Formula  Symmetry  Case  Method  Remark  Result  measured
tetragonal Rb$_{2}$CaF$_{4}$  I4/mmm, tetragonal  -  HSE06  -  calculated band gap 8.2 eV  -
hexagonal V$_{2}$PdN  P6$_{3}$/mmc, hexagonal  (10$\bar{1}$2)-oriented surface  r2SCAN  -  work function 3.9 eV  -
cubic antiperovskite Ba$_{3}$AsN  -  -  r2SCAN  -  density 5.24 g/cm³; energy above competing phases 76 meV/atom; cohesive energy 3.69 eV/atom  -
hexagonal W$_{2}$Fe$_{3}$Si  P6$_{3}$/mmc, hexagonal  double counting: fixed, kelvin: 600  r2SCAN+DMFT at 600 K with a fixed double counting, paramagnetic  -  paramagnet's gap by DMFT 0.0 eV  -
orthorhombic carnegieite NaAlSiO$_{4}$  -  -  r2SCAN+rVV10  -  volume 13 Å³ per atom  volume = 13.26 Å³/atom (diffraction)
tetragonal Zr$_{3}$Te$_{2}$  I4/mmm, tetragonal  -  the RPA on formation and cohesion (on r2SCAN's orbitals)  -  cohesive energy by the RPA 5.27 eV per atom  -
triclinic SrZr(PO$_{4}$)$_{2}$  P$\bar{1}$, triclinic  -  HSE06  -  calculated band gap 6.1 eV  -
tetragonal ZnBeO$_{2}$  I$\bar{4}$2d, tetragonal  -  the relaxation of a second structure type (r2SCAN)  -  calculated functional's gap in the α-NaFeO2-type form 3.77 eV  -
trigonal Ba$_{2}$MnF$_{6}$  P$\bar{3}$m1, trigonal  -  the RPA on the spins' coupling (on r2SCAN+U's orbitals)  too small to rank the orders  lead of parallel spins by the RPA 0.0 meV per magnetic atom  -
triclinic TiV$_{5}$  P$\bar{1}$, triclinic  (111)-oriented surface  PBEsol  -  work function 4.0 eV  -
realgar (tetraarsenic tetrasulfide)  -  -  r2SCAN+rVV10  -  shear modulus 9 GPa; Young's modulus 22 GPa  -
pseudobrookite Sc$_{2}$TiO$_{5}$  -  -  G0W0 from r2SCAN  -  calculated excess of the least direct gap over the band gap by G0W0, before the exciton 0.08 eV  -
rhombohedral SbSiSe$_{3}$  R$\bar{3}$, rhombohedral  -  diffusion Monte Carlo on cohesion (with LDA's fixed nodes)  -  cohesive energy by diffusion Monte Carlo 3.30 eV per atom  -
triclinic MgV$_{2}$O$_{2}$F$_{6}$  P1, triclinic  -  r2SCAN+U  -  volume 14 Å³ per atom  -
CuAlGeTe4  I-4  -  r2SCANh  -  volume 30 Å³ per atom  -
Sr5FeMo4O15  C2/m  (10-1) surface  r2SCAN  -  surface energy 1.4 J/m²  -